| Formula | Symmetry | System | Method | Calculated band gap [eV] | experiment |
|---|---|---|---|---|---|
| C1 Hf1 Si1 Ta1 | R3m | - | DFT-LDA | 0.00 | - |
| ordered Ge2.5Si0.5N4 | F-43m | under biaxial strain of -3% in the (001) plane, other dimensions fixed | HSE06@PBE | 3.21 | - |
| Si4 Ti1 V1 Zr2 | Pmm2 | at p = 3 GPa | AM05 | 0.00 | - |
| Cd1 O2 Sn1 | P4mm | - | PBE+D3 | 0.83 | - |
| Cs2AgSbCl6 double perovskite | Fm-3m | +1.8% shear strain between [110] and [001] | DFT (PBEsol) | 1.10 | - |
| Ge2 Hf1 N4 | Pm | - | HSE06@PBE | 2.90 | - |
| barium aluminum tantalate | P4/mmm | - | GW (G0W0@PBE) | 2.40 | - |
| S1 Se1 Zr1 | P3m1 | - | hybrid DFT (HSE06) | 1.33 | S1 Se1 Zr1 (alloy, P-3m1): band gap 1.32 eV (optical absorption) |
| Bi1 Hf1 Li1 O6 Sr1 | F-43m | - | DFT (r2SCAN) | 2.34 | - |
| molybdic oxide-II | - | under uniaxial strain of +1% in the [010] direction | rev-vdW-DF2 | 1.67 | unstrained MoO3 (orthorhombic alpha-MoO3, Pnma): band gap 3.2 eV |
| ordered Hf0.5Zr0.5O2 | P21 | biaxially strained by +1.6% in the (100) plane | HSE06@PBE | 5.65 | - |
| dipotassium triselenide | Cmc21 | biaxially strained by -3% in the (010) plane | HSE06@PBE | 1.39 | - |